Computed values

Formula & Space group & System & Theory & Remark & Result & experimental value \\
\hline
CdPd2 & Fd-3m & - & PET-MAD-S 1.6 (machine-learned potential) & - & lowest optical phonon at the zone centre (negative if imaginary) -54.32 cm⁻¹ & - \\
CoCu2Ni & Cm & - & SevenNet-l3i5 (machine-learned potential) & - & shear modulus (Hill average) 69.31 GPa; Young's modulus (Hill average) 186.3 GPa; Poisson's ratio (Hill average) 0.344; longitudinal speed of sound in a polycrystal 5.686 km/s; transverse speed of sound in a polycrystal 2.771 km/s; elastic Debye temperature 413.6 K & - \\
TiTaNbC3 & P-3m1 & ordered P-3m1 structure with 33% unlike-atom pairs & PBEsol & - & volume 11 Å³/atom & - \\
K2TaNbO6 & P4/mmm & - & PBEsol & - & volume 13 Å³/atom & - \\
Mn3AlGe & Pm-3m & at 10 GPa & LDA & - & density of states within about 0.2 eV of the Fermi level 1.001 states/eV per atom; spin polarisation near the Fermi level -54.36 %; largest spin moment on one atom 2.098 μB & - \\
NbAs & I41md & +2% biaxial strain in the (001) plane, other dimensions held & PBEsol & - & calculated band gap 0.0 eV & unstrained NbAs (I41md): band gap 0 eV (metallic, no gap) \\
AgCo & Pmmn & lattice fixed to that of AgAl & MACE-MPA-0 (machine-learned potential) & without LO-TO splitting & highest zone-center phonon frequency 187 cm-1 & - \\
SrAl2Si2 & P-3m1 & - & r2SCAN & - & volume 23 Å³/atom & - \\
CdI2-type HfSe2 & - & (0001) plane strained biaxially by +3% & PBE+D3(BJ) & without LO-TO splitting & highest zone-center phonon frequency 205 cm-1 & - \\
InSe & R3m & (0001) plane strained biaxially by +1.5% & PBE+D3(BJ) & - & lowest optical phonon at the zone centre (negative if imaginary) 38.97 cm⁻¹ & - \\
MgSnO3 & Pm-3m & - & PET-OMAD-S (machine-learned potential) & - & volume 13 Å³/atom & - \\
SnSiGe2 & Cm & - & r2SCAN & - & lattice constant a 13.62 Å; lattice constant b 4.115 Å; lattice constant c 7.151 Å; density 4.910 g/cm³; mean distance to the nearest neighbour 2.460 Å; β of the conventional cell 99.87 ° & - \\